DFT results

When unstrained SiC (3C, F-43m) is measured, the smallest direct gap is 6.0 eV (298 K).
Task: estimate the GGA-PBEsol result for silicon carbide [R-3m] (-0.8% [11-20] uniaxial strain).
Answer: calculated direct band gap 1.700 eV

Q: What does revPBE give for a sheet of bismuth chloride (in-plane uniaxial ε = -1.6%, ⊥ shortest lattice translation)?
A: The calculated direct band gap is 3.498 eV.

Q: What does r²SCAN give for Pb3ZrHf2O9 [Pmm2] (fixed Pb3ZrTi2O9 cell)?
A: The calculated direct band gap is 3.182 eV.

Task: estimate the GGA-PBE result for Hf3ZrO8 [P-42m] (+2% [001] uniaxial strain).
Answer: calculated direct band gap 4.584 eV

Q: What does HSE03 give for ZrTi3O8 [C222] (+1.6% biaxial strain in the (010) plane)?
A: The calculated direct band gap is 3.341 eV.

Task: estimate the GGA-PBEsol result for a sheet of CdBiSbTe4 (fixed MnBiSbTe4 cell).
Answer: calculated direct band gap 0.879 eV

Q: What does PBE0@PBE give for AlB3N4 [Pm] (+3.6% shear strain between [100] and [010])?
A: The calculated direct band gap is 5.712 eV.

Q: What does HSE06@PBE give for HgBe3S4 [Cm]?
A: The calculated direct band gap is 2.888 eV.

Experiment gives SnO2 (P42/mnm) a band gap of 3.7 eV (n-type).
Task: estimate the PBE0 result for tin dioxide [P3121].
Answer: calculated direct band gap 4.179 eV

In the lab, unstrained SiO2 (P42/mnm) shows an optical gap of 8.75 eV (single crystal, 290 K, optical absorption threshold).
Task: estimate the HSE06@PBE result for silica [P6222] (+2% uniaxial deformation along [0001], cell otherwise fixed).
Answer: calculated direct band gap 7.586 eV

Task: estimate the PBE0@PBE result for Zn2SO4 [P2/c] (biaxially strained by -0.75% in the (001) plane).
Answer: calculated direct band gap 5.034 eV

Q: What does HSE06@PBE give for ZnInPS [R3m]?
A: The calculated direct band gap is 1.554 eV.

Measurements on Cs3Sb2Br9 (P-3m1) find a band gap of 2.36 eV (trigonal).
Q: What does HSE give for trigonal cesium antimony bromide?
A: The calculated direct band gap is 2.593 eV.

Task: estimate the HSE06@PBE result for SnSiC2 [R3m].
Answer: calculated direct band gap 3.051 eV

Q: What does PBE+D3(BJ) give for β-germanium nitride [P63/m]?
A: The calculated direct band gap is 1.766 eV.

Experimentally, AlIn3P4 (alloy, P63mc) has a band gap of 2.05 eV (nanostructure, 300 K, cathodoluminescence).
Task: estimate the r²SCAN result for AlIn3P4 [P-43m].
Answer: calculated direct band gap 1.687 eV